DFT (r2SCAN) run on KLuHgF6 (potassium lutetium mercury fluoride) in Imm2 finished: average volume per atom = 14.5 Å3/atom
r2SCAN+U run on Li2CoO3 in Fddd finished: average volume per atom = 7.9 Å3/atom
DFT (r2SCAN) run on LiHfIr2H6 (lithium hafnium iridium hydride) in Fm-3m finished: average volume per atom = 8.7 Å3/atom
DFT (r2SCAN) run on La-Au compound LaAu2 in P6/mmm finished: average volume per atom = 24.3 Å3/atom
DFT (r2SCAN) run on TlSr2TaO6 (thallium strontium tantalum oxide) in I4/m finished: average volume per atom = 14.0 Å3/atom
r2SCAN+U run on Rb3CrO4 in P21 finished: average volume per atom = 20.0 Å3/atom
DFT (r2SCAN) run on LiIrB (lithium iridium boride) in Fddd, NSP calculation finished: average volume per atom = 12.2 Å3/atom; vs observed: LiIrB (Fddd): volume = 12.21 Å³/atom (diffraction)
DFT (r2SCAN) run on Ba2ZrReO6 (barium zirconium rhenium oxide) in Fm-3m finished: average volume per atom = 14.0 Å3/atom
DFT (r2SCAN) run on CoSeS in P213 finished: average volume per atom = 15.5 Å3/atom
DFT (r2SCAN) run on K3FeO4 (potassium iron oxide) in Pnma finished: average volume per atom = 16.9 Å3/atom; vs observed: volume = 17.15 Å³/atom (diffraction)
DFT (r2SCAN) run on FePS in P21/c finished: average volume per atom = 13.0 Å3/atom
DFT (r2SCAN) run on EuRhSb (europium rhodium antimonide) in Pnma finished: average volume per atom = 22.6 Å3/atom
r2SCAN+rVV10 run on TlIn(CN2)2 in I-42d finished: average volume per atom = 16.9 Å3/atom
DFT (r2SCAN) run on LuRe2OsSi2 (lutetium rhenium osmium silicide) in Amm2 finished: average volume per atom = 16.2 Å3/atom
r2SCANh run on K2HgGeO4 in I-4 finished: average volume per atom = 16.6 Å3/atom
r2SCAN+U run on AcCoO3 (actinium cobalt oxide) in C2/c finished: average volume per atom = 12.0 Å3/atom
rev-vdW-DF2 run on Mg(OH)Cl in P63mc finished: average volume per atom = 12.8 Å3/atom
DFT (r2SCAN) run on Cm2O2(CN2) in P-3m1 finished: average volume per atom = 15.3 Å3/atom
DFT (r2SCAN) run on ZrNi3B2 (zirconium nickel boride) in P6/mmm finished: average volume per atom = 10.5 Å3/atom
r2SCAN+rVV10 run on CsCuZn2Se3 (cesium copper zinc selenide) in P42/mmc finished: average volume per atom = 24.3 Å3/atom
r2SCAN+rVV10 run on SiPS2 in P2/m finished: average volume per atom = 22.2 Å3/atom
r2SCAN+U run on Sr2BiFeO6 (strontium bismuth iron oxide) in Fm-3m finished: average volume per atom = 13.3 Å3/atom
DFT (r2SCAN) run on LiTaS3 in C2/m finished: average volume per atom = 20.4 Å3/atom
DFT (r2SCAN) run on rock-salt LiBr in Fm-3m, no spin finished: average volume per atom = 20.6 Å3/atom; vs observed: LiBr (Fm-3m): volume = 20.81 Å³/atom (diffraction)